Calculated properties

PET-OMat-S (machine-learned potential) predicts that CaMnCr4Se8 (space group F-43m) (ε_[111] = -0.5%, uniaxial) has a strain energy per atom of 0.058 meV atom⁻¹ and a stress along the uniaxial loading direction (positive for tension) of -0.204 GPa.

r2SCAN predicts that BeZnSn2As4 (space group I-42m) (remark: without LO-TO splitting) has a maximum zone-center phonon frequency (no LO-TO splitting) of 482 1/cm.

LDA predicts that Cs2AuCl (space group Cmcm) has a K_0 of 20 GPa.

MS0 gives ZnHfN2 (space group R-3m) a hole eff. mass (directional harmonic avg.) of 0.487 m₀ and a structural energy difference relative to the P3m1 form of 84.46 meV atom⁻¹.

optB86b-vdW gives Hf2SnPtSe8 (space group P2/m) (remark: doubtful: it includes the strain energy of another functional's geometry) a formation energy from the elements of -0.78 eV atom⁻¹.

HSE06 gives SrCaNBr (space group R-3m) (at the lattice parameters of SrCaNI) a lowest optical-branch frequency at the BZ center (negative for an imaginary mode) of 34.14 1/cm.

r2SCAN predicts that Tl2ZnGeS4 (space group I-42m) has a theoretical min. direct gap of 1.070 eV.

SevenNet-l3i5 (machine-learned potential) gives ordered Mg0.75Hg0.25O (space group P4/mmm) a G_VRH of 53.71 GPa, a Hill-averaged Young's modulus of 142.8 GPa, a stiffness matrix element C11 of 243.7 GPa, a stiffness matrix element C12 of 94.26 GPa, a stiffness matrix element C13 of 101.4 GPa and a stiffness matrix element C33 of 181.7 GPa.

r2SCAN gives elpasolite cesium sodium iron chloride (applied [001]–[110] shear of +2.25%) a maximum atom-resolved spin moment of 4.072 Bohr magnetons, a strain energy per atom of 0.595 meV atom⁻¹ and a shear stress σ_s of 0.305 GPa. As measured, unstrained Cs2NaFeCl6 (Fm-3m) has an ordered moment of 3.4 μB (for Fe, 1.5 K, neutron powder diffraction).

PBEsol+D3(BJ)-ATM predicts that magnesium telluride (MgTe) (space group F-43m) has an average ε_∞ of 5.616, a polarization-averaged long-wavelength refractive index of 2.370 and a birefringence n_∥ − n_⊥ relative to the optic axis of 0.000.

TPSS gives CGe2Pb3Si2 (space group Cm) (remark: doubtful: it includes the strain energy of another functional's geometry) a formation energy from the elements of 0.57 eV atom⁻¹.

PBEsol gives In4BSb5 (space group R3m) a lowest optical-branch frequency at the BZ center (negative for an imaginary mode) of 24.68 1/cm.

PBEsol predicts that ordered MgS0.2Te0.8 (space group Imm2) has a formation energy from the elements of -0.92 eV atom⁻¹.

r2SCAN+D3(BJ) predicts that LuScO2BrCl (space group Pmm2) (remark: doubtful) has a hole eff. mass (directional harmonic avg.) of 1.013 m₀.

SevenNet-l3i5 (machine-learned potential) gives PbGe2Si2 (space group R3m) a stiffness matrix element C44 of 16.84 GPa, a Poisson's ratio from the Hill-averaged bulk and shear moduli of 0.332, a polycrystalline longitudinal sound velocity of 3.884 km s⁻¹, an aggregate shear-wave velocity V_S of 1.948 km s⁻¹ and a Θ_D (elastic) of 219.1 K.

PET-OMat-S (machine-learned potential) predicts that Cs3AuIBr (space group Imm2) has a highest Γ-point phonon frequency of the simulation cell of 73.11 1/cm and an E_mix (ref. Cs3AuI2 and Cs3AuBr2, both Immm) of 3.153 meV atom⁻¹.

BLYP gives Y3Ir2Zn (space group P4/mmm) a volume per atom of 21.7 Å³/atom.

LDA predicts that OsBiSb (space group Pmn21) (remark: doubtful: it includes the strain energy of another functional's geometry) has a formation energy from the elements of 0.19 eV atom⁻¹.

r2SCAN+D3(BJ) gives ScY2Ga2N5 (space group R3m) a volume per atom of 14.5 Å³/atom.

HSE06 gives Al3P2As (space group Imm2) ((001) in-plane biaxial strain of -0.8%) a theoretical E_g of 2.09 eV.

HSE06+D3 predicts that diarsenic triselenide (As2Se3) (space group R-3m) ((0001) in-plane biaxial strain of +2.4%) has an out-of-plane strain normal to (0001) of -2.314 %.

PBEsol gives ScPdSi (space group P-62m) a volume per atom of 16.0 Å³/atom.

HSE06 predicts that Sr2SH2 (space group P-3m1) has a theoretical min. direct gap of 4.115 eV.

r2SCAN gives Zr6Al2GaC3 (space group C2/m) ((001) in-plane biaxial strain of -3%) a longest Zr bond length in the first coordination shell of 2.274 Å and an out-of-plane strain normal to (001) of 1.914 %.